Calculated properties

Within r2SCAN+rVV10, K2 Se3 Te1 [P2_1/c] is found to have a volume of 34.5 Å³/atom. Within r2SCAN, MnCo3B4 [P21/m] is found to have a largest atomic moment of 2.07 μB, a magnetisation of 0.00 T, a size of the spin polarisation at Fermi level of 0.00 % and a lead of parallel spins over the best other order of -24 meV per magnetic atom. Experimentally, Co0.75Mn0.25B (alloy, Pnma) has a saturation moment per atom of 0.2646 μB (VSM). Ca3Ga2Si3O12 garnet was studied in r2SCAN, where its formation energy equals -3.00 eV/atom. Within r2SCAN, Sb4 V5 [I4/m] is found to have a bulk modulus of 65 GPa. Within r2SCAN, Al22 O34 Pr1 [P1] is found to have a shear modulus of 73 GPa and a Young's modulus of 189 GPa. The (10-17) surface of Er2 In1 Te1 [R-3m] was studied in r2SCAN, where its work function equals 3.95 eV. Within r2SCAN, the (100) surface of Ag1 Al4 Cu15 [P4/mmm] is found to have a surface energy of 1.67 J/m2. The (111) surface of As1 Ga1 Sc2 [Cmcm] was studied in r2SCAN+rVV10, where its surface energy equals 1.16 J/m2.